Zr2TiAl3 (space group P6_3/mmc, hexagonal) was studied in r²SCAN, where its heat of formation equals -0.48 eV/atom.
OsC3O3Cl2 (space group C2/m, monoclinic) was studied in HSE, where its calculated direct band gap equals 4.03 eV, its calculated band gap with SOC equals 3.95 eV and its calculated minimum direct band gap with spin-orbit coupling equals 3.95 eV.
Within r²SCAN, Ni2Zn5 (space group P4/mbm, tetragonal) is found to have a second-order elastic constant C11 of 221 GPa, a second-order elastic constant C12 of 95.0 GPa, a second-order elastic constant C13 of 58.0 GPa, a second-order elastic constant C33 of 275 GPa, a second-order elastic constant C44 of 22.4 GPa and a second-order elastic constant C66 of 51.1 GPa.
Ti2Fe2Co2InGa (space group P-4m2, tetragonal) was studied in r²SCAN, where its interband contribution to ε_2 at 0.5 eV equals 93, its interband contribution to ε_2 at 0.75 eV equals 52, its interband contribution to ε_2 at 1 eV equals 35, its interband contribution to ε_2 at 1.25 eV equals 26, its interband contribution to ε_2 at 1.5 eV equals 18 and its interband contribution to ε_2 at 2 eV equals 17.
KCrUO6 (space group P2_1/c, monoclinic) was studied in r2SCAN+U, where its volume equals 15.6 Å³/atom. In experiments on it, the volume is 15.29 Å³/atom (293 K, diffraction).
Within r²SCAN, VPd15Sn4 (space group P4/mmm, tetragonal) is found to have an average Bader volume of V of 10.3 Å3, an average Bader volume of Pd of 16.2 Å3 and an average Bader volume of Sn of 15.5 Å3.
Within r²SCAN, ScMn6Ga6 (space group Imm2, orthorhombic) is found to have a largest sphere-integrated spin magnetic moment of 3.27 Bohr magnetons and an energy of the lowest competing magnetic order relative to the lowest altermagnetic order of -63 meV per magnetic atom.
Ba2MgFeO6 (space group Fm-3m, cubic) was studied in r2SCAN+U, where its volume equals 12.7 Å³/atom.
Within r2SCAN with spin–orbit coupling, NaInThBr6 (space group P-31c) is found to have an energy separation of the spin-split valence bands of 0.00 meV, a valence-band spin-splitting coefficient α of 0.00 eV Å, a spin-orbit-induced spin splitting in the conduction band of 0.00 meV and a conduction-band spin-splitting coefficient α of 0.00 eV Å.
Sc3Ru3AsP2 (space group P-62m, hexagonal) was studied in r²SCAN, where its wavelength of the reflectance dip equals 530 nm and its reflectivity at the bottom of the spectral dip equals 45 %.
NiSn4 (space group Fddd, orthorhombic) was studied in r²SCAN, where its Ni–Sn nearest-neighbor distance equals 2.61 Å.
Within r²SCAN, Mg5Au2Zn (space group Pbam, orthorhombic) is found to have an interband contribution to ε_2 at 0.5 eV of 147, an interband contribution to ε_2 at 0.75 eV of 87, an interband contribution to ε_2 at 1 eV of 56, an interband contribution to ε_2 at 1.25 eV of 37, an interband contribution to ε_2 at 1.5 eV of 22 and an interband contribution to ε_2 at 2 eV of 14.
Within r²SCAN, Ta2VRh9 (space group P4/mmm, tetragonal) is found to have a real permittivity ε′ at 633 nm of 3.9 and an imaginary part of the dielectric constant at a wavelength of 633 nm of 46.
Within r²SCAN, ScMo5 (space group Cmmm) is found to have an energy width ΔE of the hyperbolic window of 0.00 eV and an average interband ε₂ between 800 and 2500 nm of 52.
Within HSE, CsTi2Cl7 (space group P2_1/m, monoclinic) is found to have a magnitude of the largest Ti magnetic moment within atomic spheres of 0.78 Bohr magnetons.
Within r2SCAN+rVV10, HgGeS (space group P3m1, trigonal) is found to have an average electron effective mass of 0.19 m_e.
PtSc4Se2S (space group P2/m) was studied in r²SCAN, where its electron occupation of the 5d subshell per platinum atom equals 8.9, its normalized first moment of the occupied Pt 5d projected density of states about E_F equals -3.91 eV, its electron occupation of the 3d subshell per scandium atom equals 1.9, its normalized first moment of the occupied Sc 3d projected density of states about E_F equals -2.94 eV, its electron occupation of the 4p subshell per selenium atom equals 4.8 and its normalized first moment of the occupied Se 4p projected density of states about E_F equals -4.63 eV.
Within r²SCAN, Sc4Au2O (space group I4/mmm, tetragonal) is found to have an electron occupation of the 3d subshell per scandium atom of 1.8, a normalized first moment of the occupied Sc 3d projected density of states about E_F of -2.00 eV, an electron occupation of the 5d subshell per gold atom of 9.5, a normalized first moment of the occupied Au 5d projected density of states about E_F of -5.13 eV, an electron occupation of the 2p subshell per oxygen atom of 5.0 and a normalized first moment of the occupied O 2p projected density of states about E_F of -6.31 eV.
Within r²SCAN, Hf2Ni2GaBi (space group I-42d, tetragonal) is found to have an effective hole mass parallel to the ab plane of 0.77 m_e and an effective mass of holes in the c direction of 0.76 m_e.
Within r2SCAN+rVV10, CsRbH2 (space group P4/mmm, tetragonal) is found to have a calculated E_g of 2.37 eV.
Within r2SCAN+rVV10, Tl2CuHgI6 (space group C2/m, monoclinic) is found to have an energy above hull (E_hull) of 57 meV per atom, a cohesive energy per atom of 2.23 eV/atom, a ρ of 6.32 g/cm3 and a ΔE_f with SOC of -0.356 eV/atom.
Cs2CeI4Br2 (space group C2/m, monoclinic) was studied in r2SCAN+rVV10, where its ρ equals 4.61 g/cm3.
C18H15Cl2NO3 (space group P-1, triclinic) was studied in r2SCAN+rVV10 shifted to the HSE06 gap, where its direct absorption onset at α = 1 μm⁻¹ equals 3.44 eV, its calculated absorption onset energy minus bandgap equals 0.17 eV, its direct absorption onset at α = 10 μm⁻¹ equals 3.44 eV, its α_dir(589 nm) equals 0.00 per μm and its limiting efficiency of a 0.5-micrometre-thick solar cell based on the direct absorption spectrum equals 1.4 %.
K2CuGeBr5 (space group Cmc21) was studied in r2SCAN+rVV10 shifted to the HSE06 gap, where its calculated absorption onset energy minus bandgap equals 0.90 eV, its direct absorption onset at α = 10 μm⁻¹ equals 4.33 eV, its α_dir(589 nm) equals 0.00 per μm and its limiting efficiency of a 0.5-micrometre-thick solar cell based on the direct absorption spectrum equals 3.3 %.